First-principles data

| Compound | Space group | experiment | Method | Result |
|---|---|---|---|---|
| BiRuO3 | R3c | - | rSCAN | DOS within ~0.2 eV of EF 0.573 states/eV per atom |
| Pt (platinum) | Fm3̄m | volume = 15.09 Å³/atom (diffraction) | GFN1-xTB (tight binding) | average volume per atom 17.3 A^3/atom |